First-principles data

Nb15Al3Sn2 intermetallic (P42/m, no. 84) by r²SCAN => bulk elastic modulus 165 GPa
Ga2SbAs3 (P3m1, no. 156) by r2SCAN+rVV10 => ΔE vs. competing phases 78 meV/atom, atomization energy per atom 3.23 eV per atom, density of states at the Fermi energy 0.17 per eV per atom
lead sulfide PbS (P63/mmc, no. 194) by r2SCAN+rVV10 => bulk elastic modulus 59 GPa; vs expt.: PbS (Fm-3m): bulk modulus 52.9 GPa
CuIn2GeO6 (Pmmn, no. 59) by r²SCAN => mass per unit volume 6.69 g cm⁻³, ΔE vs. competing phases 35 meV/atom, atomization energy per atom 4.56 eV per atom
barium aluminum nitride Ba3Al2N4 (Pnma, no. 62) by r²SCAN => volume 17.7 Å^3/atom
Ti12Fe12N5 (F-43m), double counting: fixed, bands: r2scan, kelvin: 600 by r2SCAN+DMFT at 600 K with a fixed double counting => magnetic-ion contribution to the states at the poorer edge of the DMFT gap (0 if there is no gap or a wide band sets it) 0.00 %
Zr2CoRh5 intermetallic (P4/mmm, no. 123) by r²SCAN => volume 15.0 Å^3/atom
CsLiCl2 (P4/nmm) by PBE0 => enthalpy of formation -2.04 eV per atom
Cr2BC (Cmcm, no. 63) by r²SCAN => bulk elastic modulus 268 GPa
Cs2ZnMn2TeF6 (C2221, no. 20) by HSE06 => theoretical band gap E_g 3.46 eV
cobalt iron fluoride CoFeF6 (P6/m, no. 175) by r2SCAN+U => theoretical E_g^dir 1.75 eV
Mg2P2O6·10H2O (P-1, no. 2) by r2SCAN+rVV10 => enthalpy of formation -1.47 eV per atom
post-aragonite BaCO3 (100) surface by r²SCAN => γ_surf 0.35 J m-2
Co2ZnGe (Fm-3m) by r²SCAN => mass per unit volume 9.22 g cm⁻³, ΔE vs. competing phases 50 meV/atom, atomization energy per atom 3.73 eV per atom, density of states at the Fermi energy 0.34 per eV per atom
bismuth oxide Bi2O3 (R3, no. 146) by DD-r2SCANH with spin-orbit coupling => theoretical band gap E_g 3.54 eV; vs expt.: Bi2O3 (cubic): band gap 2.9 eV (300 K, approximate)
Co2Ru5 intermetallic (Cmc21, no. 36) by r²SCAN => mass per unit volume 11.54 g cm⁻³, ΔE vs. competing phases 35 meV/atom, atomization energy per atom 5.81 eV per atom, density of states at the Fermi energy 0.83 per eV per atom
niobium copper boride Nb2Cu2B (P-1, no. 2) by r²SCAN => net magnetic moment μ 0.00 μB/atom
iron scandium oxide FeSc3O6 (Ibca, no. 73) by r2SCAN+U => largest site-resolved magnetic moment 3.99 μB, saturation magnetisation μ_0M_s 0.00 T, energy of the lowest non-ferromagnetic order relative to the ferromagnetic state -8 meV per magnetic atom
GaHfSbO6 (Pca21) by r2SCAN+rVV10 => enthalpy of formation -2.52 eV per atom
mercury beryllium selenide HgBeSe2 (I-42d, no. 122) by HSE06 => enthalpy of formation -0.60 eV per atom
InGaGe2Te (103) surface (Imma, no. 74) by r2SCAN+rVV10 => vacuum work function 4.46 eV
magnesium tungsten oxide MgW2O6 (C2/m, no. 12) by r2SCAN+U (remark: the magnetic order is undecided) => net magnetic moment μ 0.22 μB/atom
PtHg intermetallic (P4/n, no. 85), (111) face by r²SCAN => γ_surf 0.81 J m-2
LiMnPt intermetallic (P4/mmm, no. 123) by r²SCAN => bulk elastic modulus 81 GPa
Na2SnTeO6 (P21/c, no. 14) by r²SCAN => bulk elastic modulus 142 GPa
CdMn4Se5 (Cmcm) by r2SCAN+rVV10 => net magnetic moment μ 0.00 μB/atom
TiCrC2 (P63/mmc), no spin by r²SCAN => volume 9.1 Å^3/atom
FeCo2Os (Cmcm) by PBEsol => net magnetic moment μ 0.00 μB/atom
titanium ruthenium silicide Ti2RuSi (P31m, no. 157) by r²SCAN (remark: the magnetic order is undecided) => largest site-resolved magnetic moment 0.15 μB, saturation magnetisation μ_0M_s 0.00 T, magnitude of the spin polarization at the Fermi level 3 %, energy of the lowest non-ferromagnetic order relative to the ferromagnetic state 0.0 meV per magnetic atom
SmMnAlGe (Cmcm) by r²SCAN => mass per unit volume 6.29 g cm⁻³, ΔE vs. competing phases 51 meV/atom, density of states at the Fermi energy 0.35 per eV per atom
Mn5O8 (C2/m) by r2SCAN+U => theoretical band gap E_g 1.53 eV
VO2(B) by r²SCAN => G 65 GPa, E-modulus 173 GPa